Calculated properties

CrMn2GeS6 (R3), uniaxial strain ε = +1.5% along [0001] by GGA-PBEsol → mean transverse strain ε_trans -0.433 %
Cd2Pb3S5 (C2/m) by GGA-PBEsol → mean atomic volume 23.3 A^3/atom
nickel germanide (NiGe) (P213), uniaxial strain ε = +1% along [111] by r²SCAN → E(ε) − E(0) 0.550 meV atom⁻¹, uniaxial stress (tension positive) 1.350 GPa
PbGe4S3Te2 (I4mm) by HSE → calculated VBM–CBM gap 0.30 eV
CuY (Cmcm) by r²SCAN → mean atomic volume 21.5 A^3/atom
Mo3W2Al4 (P-3m1) by PET-OMAD-S (machine-learned potential) → elastic tensor component C11 282.2 GPa, elastic tensor component C12 170.5 GPa, elastic tensor component C13 98.87 GPa, elastic tensor component C33 363.0 GPa, elastic tensor component C44 -62.65 GPa
PbSrBaF6 (Imm2), uniaxial strain ε = -1% along [100] by HSE → calculated minimum direct energy gap 6.781 eV, E(ε) − E(0) 0.485 meV atom⁻¹, uniaxial stress (tension positive) -0.680 GPa
Cu5Ni4Ti (P4/mmm) by mBEEF (remark: doubtful: it includes the strain energy of another functional's geometry) → ΔEf 0.06 eV per atom
Sn2LaKO6 (I-42m), -1% equibiaxial strain in (001) by r²SCAN → electron effective mass m* 0.34 m0
BSe (F-43m) by r2SCAN+rVV10 → mean atomic volume 15.0 A^3/atom
L10 FePt (P4/mmm), at 2 GPa by HSE03 → N(E) within ~0.2 eV of EF 0.395 states/eV per atom, spin polarization near EF -46.07 %, max. atomic spin moment ms 3.355 Bohr magnetons [expt.: FePt (P4/mmm): ordered moment 2.8 μB (for Fe, by neutron diffraction, on a bulk sample)]
β-Cr2N (P-31m), +1% uniaxial strain along [1-100] by WC → N(E) within ~0.2 eV of EF 1.024 states/eV per atom
TaYN2O (P4mm) by r²SCAN → electron effective mass m* 0.27 m0
TlMoF6 (Fm-3m) by r²SCAN → mean atomic volume 25.5 A^3/atom
gamma-nickel orthosilicate, +3% equibiaxial strain in (001) by MACE-MPA-0 (machine-learned potential) → E(ε) − E(0) 19.84 meV atom⁻¹, average in-plane stress (tensile positive) 10.33 GPa
RuTiZrPb3O9 (Amm2), +2.4% equibiaxial strain in (100) by GGA-PBEsol (remark: doubtful: the k-mesh, or the interpolation on it, may be too coarse) → N(E) within ~0.4 eV of EF 0.249 states/eV per atom, spin polarization near EF -16.51 %, max. atomic spin moment ms 0.465 Bohr magnetons, E(ε) − E(0) 8.634 meV atom⁻¹, average in-plane stress (tensile positive) 3.775 GPa
NiBi2O6 (P42/mnm), spins alternating (001) planes by WC (remark: doubtful: it includes the strain energy of another functional's geometry) → relative energy E_rel (FM-initialized state taken as zero) 28.69 meV per Ni atom
Ga8Te5Se3 (Pm), ordered, space group Pm, 36% unlike pairs by r2SCAN+D3(BJ) (remark: doubtful) → electron effective mass m* 0.22 m0
HgPb5Se6 (C2/m), -0.75% equibiaxial strain in (001) by HSE → calculated VBM–CBM gap 0.68 eV
Ru3Ti5 (P4/mmm) by r2SCAN-L → mean atomic volume 15.1 A^3/atom
MgTi3Co4 (R-3m) by SevenNet-0 (machine-learned potential) (remark: without LO-TO splitting) → highest Γ-point phonon frequency 280 1/cm
Ti2RhNiAg2Al2 (Fmm2) by rev-vdW-DF2 → N(E) within ~0.4 eV of EF 0.662 states/eV per atom
SbGaSeTe2 (R3m), at 4 GPa by DFT-LDA → N(E) within ~0.2 eV of EF 0.241 states/eV per atom
In5Hf4Zn (P4/mmm) by GGA-PBEsol → ΔEf -0.13 eV per atom